Calculated properties

[SG4] ordered Mg0.5Hg0.5O [R-3m, #166]: lowest optical-branch frequency at the BZ center (negative for an imaginary mode) = 126.9 cm⁻¹, mean electronic dielectric constant ε_∞ = 5.429, directionally averaged long-wavelength refractive index = 2.330, n_e − n_o = 0.308
[r2SCAN+D4] Cu3AgCl4 [I-42m], -0.8% biaxial strain in the (001) plane: mean atomic volume = 20.5 Å3/atom
[DFT (PBEsol)] VTi2Se6 [R-3] (remark: doubtful: it includes the strain energy of another functional's geometry): formation energy per atom = -0.95 eV/atom
[optB88-vdW] BiSbSeTe2 [P2/m]: formation energy per atom = -0.26 eV/atom
[DFT-LDA] MnSi2 [P4/mmm]: bulk modulus = 196 GPa
[vdW-DF3-opt2] Cu3VS3Se [R3m, #160], under uniaxial strain of +1.5% in the [11-20] direction: mean atomic volume = 19.6 Å3/atom
[mBEEF] Ba4O3 [P-43m, #215], (111) biaxial strain, ε_∥ = +3.6%, ε_⊥ = 0: energy relative to the unstrained structure = 16.59 meV atom⁻¹, direction-averaged in-plane stress σ_ip (positive for tension) = 2.404 GPa
[PBEsol+SOC] Cs2RuBr6 [Fm-3m]: net spin moment = 0.22 μB/atom
[DFT (r2SCAN)] Zr3N4 [R-3m, #166] (remark: without LO-TO splitting): highest phonon wavenumber at q = 0 (without LO–TO splitting) = 683 cm⁻¹
[DFT (PBEsol)] 3R-AgAlO2, +2.4% biaxial strain parallel to (10-10): lowest optical-branch frequency at the BZ center (negative for an imaginary mode) = 101.9 cm⁻¹, mean electronic dielectric constant ε_∞ = 6.106, directionally averaged long-wavelength refractive index = 2.471
[DFT (r2SCAN)] Sr4CdS5 [I4/mmm, #139] (remark: without LO-TO splitting): highest phonon wavenumber at q = 0 (without LO–TO splitting) = 323 cm⁻¹
[AM05] ordered Ga0.8Al0.2Sb [I-4m2, #119]: formation energy per atom = -0.12 eV/atom
[DFT (r2SCAN)] KVBr5Cl [Imm2, #44]: mean Br NN distance = 2.440 angstrom
[DFT-LDA] Bi2Se2IBr [Pm, #6], under uniaxial strain of +2.4% in the [001] direction: lowest optical-branch frequency at the BZ center (negative for an imaginary mode) = 39.87 cm⁻¹
[SOGGA] cubic perovskite SrFeO3 [Pm-3m], +3% biaxial strain in the (110) plane: mean atomic volume = 11.3 Å3/atom
[mBEEF] Sr4SbBiO [I4mm, #107]: mean atomic volume = 31.9 Å3/atom
[DFT (PBEsol)] Ba4PdPt3Te4 [C2]: mean density of states in a window of roughly ±0.4 eV centred on E_F = 0.181 states/eV per atom, maximum phonon frequency at Γ (simulation cell) = 172.8 cm⁻¹, enthalpy of mixing ΔH_mix from the I41md end members BaPdTe and BaPtTe = 0.485 meV atom⁻¹
[DFT (PBEsol)] ordered BaSe0.25Te0.75 [Pmmm, #47], -0.8% biaxial strain parallel to (001): calculated lowest direct band-gap energy E_dir = 1.438 eV
[DFT (r2SCAN)] CaAl2B2O7 [R32], at 2 GPa: mean atomic volume = 12.9 Å3/atom
[DFT (PBEsol)] TiCu2Sn [I4/mmm] (remark: without LO-TO splitting): highest phonon wavenumber at q = 0 (without LO–TO splitting) = 247 cm⁻¹
[DFT (PBEsol)] Y4Ga2Al [R-3m], on the lattice of Ca4Ga2Al (remark: doubtful): electron-phonon resistivity at 300 K = 203.9 μΩ·cm
[DFT (PBEsol)] Ti2TaMo3 [P4mm] (remark: doubtful): e-ph resistivity at room temperature (I ∥ ab) = 18.94 μΩ·cm, c-axis resistivity due to electron-phonon scattering at room temperature = 55.25 μΩ·cm, electron-phonon interaction constant lambda = 0.847, electron mean free path λ (300 K) = 3.453 nm
[DFT (r2SCAN)] Sr4As2HBr [R-3m, #166] (remark: without LO-TO splitting): highest phonon wavenumber at q = 0 (without LO–TO splitting) = 640 cm⁻¹
[rVV10] Hf2ZrSSe5 [Cm, #8], +1% biaxial strain parallel to (001) (remark: without LO-TO splitting): highest phonon wavenumber at q = 0 (without LO–TO splitting) = 273 cm⁻¹
[DFT (r2SCAN)] CsK3Au2As2 [Pm, #6]: lowest optical-branch frequency at the BZ center (negative for an imaginary mode) = 41.43 cm⁻¹
[DFT (PBEsol)] Cs2K2OI2 [I4/mmm, #139] (remark: doubtful): hole effective mass m_h* harmonically averaged over directions = 2.473 m0
[DFT (PBEsol)] CuAsS2 [Pnma, #62]: formation energy per atom = -0.22 eV/atom
[DFT (PBEsol)] Zn2In [Pmmn, #59]: density ρ = 7.323 g/cm3, mean nearest-neighbour (NN) spacing = 2.737 angstrom, lattice parameter a = 2.871 angstrom, unit-cell edge length b = 4.055 angstrom, cell length c = 9.564 angstrom, first-shell ⟨d⟩ at the Zn site = 3.048 angstrom
[optB88-vdW] InAl2BSb4 [P3m1]: calculated E_g = 0.00 eV
[DFT (PBEsol)] BaCdO2 [R-3m, #166]: mean atomic volume = 16.3 Å3/atom; vs experiment: BaCdO2 (Pnma): volume = 16.86 Å³/atom (diffraction)
[rev-vdW-DF2] 2H-SnS2, at p = 1.5 GPa: lowest optical-branch frequency at the BZ center (negative for an imaginary mode) = 198.9 cm⁻¹, average lattice thermal conductivity at room temperature = 9.924 W/mK, lattice contribution to the thermal conductivity normal to the c axis at room temperature = 13.33 W/mK, average κ_L at room temperature (isotopically pure) = 10.17 W/mK; vs experiment: SnS2 (P-3m1): thermal conductivity = 3.45 W/(m K) (nanostructure, 16 nm, in the basal plane, 295 K, microfabricated thermoelectric measurement platform)
[DFT (r2SCAN)] Cs6B2SO5 [Pm, #6]: static k value = 5.5